* IrHf₂NbO₈ (Cmm2, orthorhombic): PBE (remark: doubtful: it includes the strain energy of another functional's geometry) formation energy per atom -2.61 eV/atom
* HfNi₂Si₂ (I4/mmm, tetragonal), -2% uniaxial strain along [001]: PW91 DOS near E_F (about ±0.2 eV) 0.484 states/eV per atom
* MgSiAs2 (R-3m), +1% biaxial strain in the (0001) plane: MACE-MPA-0 (machine-learned potential) lowest optical phonon frequency at Γ (imaginary shown as negative) 118.2 1/cm
* SrAl2TiO6 (R32): vdW-DF electron effective mass 1.33 m₀
* rock-salt aluminium nitride: B3LYP calculated min. direct gap 7.638 eV; vs experiment: AlN (F-43m): smallest direct gap = 5.93 eV (film, spectroscopic ellipsometry)
* manganese aluminium boride MAB phase, spins ferromagnetic: PBE lattice constant a 2.893 Å, unit-cell edge length b 11.07 Å, length of lattice vector c 2.830 Å, ρ 5.807 g cm⁻³, average nearest-neighbour interatomic distance 2.007 Å; vs experiment: Mn2AlB2 (Cmmm): a = 2.922, b = 11.072, c = 2.897 Å (powder XRD, on the paper's own axes)
* InGaAlP₃ (P3m1, trigonal), +2% biaxial strain in the (10-10) plane: GFN1-xTB (tight binding) volume 23.7 Å^3/atom
* B2 ScIr (Pm-3m): PET-OMAD-S (machine-learned potential) volume 16.2 Å^3/atom; vs experiment: volume = 16.48 Å³/atom (diffraction)
* YNbCoNi (Amm2, orthorhombic), at 6 GPa: r2SCAN DOS near E_F (about ±0.2 eV) 0.726 states/eV per atom, average band velocity magnitude at E_F 3.174 10⁵ m/s
* TiWO₅ (I4mm, tetragonal): PBE (remark: doubtful) electron effective mass 0.37 m₀
* tantalum monoarsenide (TaAs) (I4₁md, tetragonal): PBEsol lattice constant a 3.432 Å, length of lattice vector c 11.60 Å, ρ 12.44 g cm⁻³, average nearest-neighbour interatomic distance 2.597 Å, minimum first-shell distance around As 2.597 Å, longest As–X distance (X = first-shell neighbor) 2.607 Å; vs experiment: a = 3.435, c = 11.641 Å (body-centred tetragonal NbAs type, literature crystal structure determination)
* hcp iridium (P6₃/mmc, hexagonal), at 20 GPa: GFN1-xTB (tight binding) lowest optical phonon frequency at Γ (imaginary shown as negative) 82.18 1/cm
* NbSn₃S₈ (P-6m2, hexagonal): PBE+D3(BJ) volume 20.9 Å^3/atom
* HfNb₄C₂N₃ (R3m, rhombohedral): PET-MAD-S 1.6 (machine-learned potential) volume 11.3 Å^3/atom
* rubidium hydroxide (RbOH) (Cmcm, orthorhombic), -1% biaxial strain in the (001) plane: PBE0@PBE calculated min. direct gap 5.467 eV
* chalcopyrite silver aluminum diselenide, -4.5% biaxial strain in the (100) plane, other dimensions held: PBE0@PBE calculated E_g 3.09 eV; vs experiment: unstrained AgAlSe2 (chalcopyrite, I-42d): band gap = 2.55 eV
* NaGaTe2 (I-42d): PET-MAD-S 1.6+D3(BJ) (machine-learned potential) volume 32.8 Å^3/atom
* ordered MoS₁.₇₅Se₀.₂₅ (Cm, monoclinic), +0.8% biaxial strain in the (100) plane: GFN1-xTB (tight binding) (remark: doubtful: it relaxed to a cell whose proportions differ from the given one's by over 8%) calculated E_g 0.79 eV
* alpha-cristobalite germanium oxide (P4₁2₁2, tetragonal): PW91 relative total energy (C2/c phase taken as zero) -30.86 meV/atom
* ordered Hf₀.₅Zr₀.₅O₂ (I4₁/a, tetragonal), +0.5% uniaxial strain along [001]: PBE (remark: doubtful) hole eff. mass (directional harmonic avg.) 1.310 m₀
* wurtzite CdS (P63mc): PET-OMAD-S+D3(BJ) (machine-learned potential) shear modulus (VRH average) 15.01 GPa, VRH-averaged elastic modulus E 41.81 GPa, elastic stiffness c11 85.61 GPa, elastic stiffness c12 58.35 GPa, elastic stiffness c13 49.10 GPa, elastic stiffness c33 97.99 GPa; vs experiment: shear modulus = 15 GPa (hexagonal, 293 K, polycrystal average from single-crystal data), Young's modulus = 45 GPa, C11 = 85.6 GPa, C12 = 58.1 GPa (hexagonal, single crystal, constant electric field), C13 = 51 GPa, C33 = 93.97 GPa (quoted from Bolef et al.)
* ScPb₂NbO₆ (Pmm2, orthorhombic), +1.5% uniaxial strain along [010], other dimensions held: r2SCAN average nearest-neighbour interatomic distance 2.045 Å, minimum first-shell distance around O 1.812 Å, longest O–X distance (X = first-shell neighbor) 2.283 Å
* SrFe₂TiO₆ (P4/mmm, tetragonal): LAK net magnetic moment μ 0.96 μB/atom
* CuZnGe2O6 (R3): MACE-MPA-0 (machine-learned potential) (remark: without LO-TO splitting) highest phonon wavenumber at q = 0 (without LO–TO splitting) 634 1/cm